| Compound | Symmetry | System | expt. | Theory | Remark | Result |
|---|---|---|---|---|---|---|
| Co₄Hf₄Ge₇ | I4/mmm | +0.5% biaxial strain parallel to (001) | - | PET-OMat-S (machine-learned potential) | - | E_strained − E_unstrained 0.812 meV atom⁻¹; mean in-plane stress (negative in compression) 1.718 GPa |
| Ti₃NbC₄ | R-3m | - | - | MACE-MPA-0 (machine-learned potential) | - | elastic stiffness coefficient c44 220.1 GPa; Poisson's ratio νH in the Hill approximation 0.216; longitudinal sound velocity vl (polycrystalline) 9.816 km/s; transverse wave speed cT in a polycrystalline solid 5.910 km/s; ΘD (elastic) 889.2 K |
| TiVS4 | P-3m1 | - | - | r2SCAN | doubtful: it includes the strain energy of another functional's geometry | heat of formation -1.24 eV per atom |
| BiSb₃Se₆ | - | two-dimensional crystal | - | WC | - | theoretical lowest direct band-gap energy E_dir 0.917 eV |
| KNi₄Sn₂ | I4/mcm | - | - | PBE | - | average volume per atom 17.5 Å3/atom |
| SiGe | Pmma | +1.2% biaxial strain in the (100) plane | Si0.5Ge0.5 (diamond-type random alloy, Fd-3m): highest zone-centre phonon = 490 cm⁻¹ (film, 300 K, Raman scattering) | Tersoff (force field) | without LO-TO splitting | highest-frequency Γ mode without LO–TO splitting 503 cm⁻¹ |
| WMo3S8 | P-6m2 | - | - | GFN1-xTB (tight binding) | doubtful: it relaxed to a cell whose proportions differ from the given one's by over 8% | harmonic mean of the directional hole effective masses 0.862 m₀ |
| hafnia | Pca2₁ | +1.5% biaxial strain parallel to (001) | unstrained HfO2 (P21/c): volume = 11.53 Å³/atom (diffraction) | PET-OMAD-S (machine-learned potential) | - | average volume per atom 11.2 Å3/atom |
| BaPbZr₂O₆ | Amm2 | +1.5% biaxial strain parallel to (001) | - | AM05 | - | CBM effective mass 0.80 m₀ |
| RuVO4 | Cmmm | - | - | PBE | - | heat of formation -1.82 eV per atom |
| NiCuAl₂ | P2/m | -1% biaxial strain parallel to (001) | - | EAM (force field) | doubtful: it relaxed to a cell whose proportions differ from the given one's by over 8% | E_strained − E_unstrained 1.441 meV atom⁻¹; mean in-plane stress (negative in compression) -1.636 GPa |
| Li₂VSe₂ | P-4m2 | - | - | PET-OMat-S (machine-learned potential) | - | heat of formation -0.84 eV per atom |